| Crystal | Symmetry | Case | Functional | Average volume per atom [Å3/atom] | experiment |
|---|---|---|---|---|---|
| Al2BaO6Zr | #14 | - | PET-OMat-S (machine-learned potential) | 14.0 | - |
| ClPrTe | #129 | - | r²SCAN | 27.7 | - |
| Au2PbSn3 | #115 | - | GAM | 29.0 | - |
| HfPd6Zn | #123 | - | GGA-PBEsol | 14.9 | - |
| Ag7Zn3 | #12 | -1% equibiaxial strain in (001) | HSE | 16.7 | - |
| Ag2Ga2ScSr | #164 | +0.75% [0001] uniaxial strain | optB86b-vdW | 21.9 | - |
| C2H3P | #36 | pressure: 1.5 GPa | HSE06+D3 | 12.0 | - |
| Al2AsGa3NP3 | #20 | - | PET-MAD-S 1.6 (machine-learned potential) | 18.4 | - |
| Al4Cr3V | #123 | - | r²SCAN | 14.2 | - |
| CeZnIn | P63/mmc | +2.25% biaxial strain in the (11-20) plane | GGA-PBEsol | 23.2 | - |
| Fe2CoPd | Cmmm | +1% biaxial strain in the (001) plane | GGA-PBEsol | 12.2 | - |
| HfLaNO2 | #74 | pressure: 2.5 GPa | SevenNet-0 (machine-learned potential) | 13.8 | - |
| trilayer nickelate La4Ni3O8 | - | pressure: 4 GPa | PET-OMAD-S (machine-learned potential) | 12.9 | La4Ni3O8 (I4/mmm) at ambient pressure: volume = 13.72 Å³/atom (diffraction) |
| CdP2Si | #122 | - | PET-OMat-S (machine-learned potential) | 21.7 | - |
| Al3AsGa4P6 | #160 | -0.5% equibiaxial strain in (10-10) | GGA-PBEsol | 20.4 | - |
| Cu2HgS2Se2Sn | #1 | pressure: 2 GPa | r²SCAN | 22.3 | - |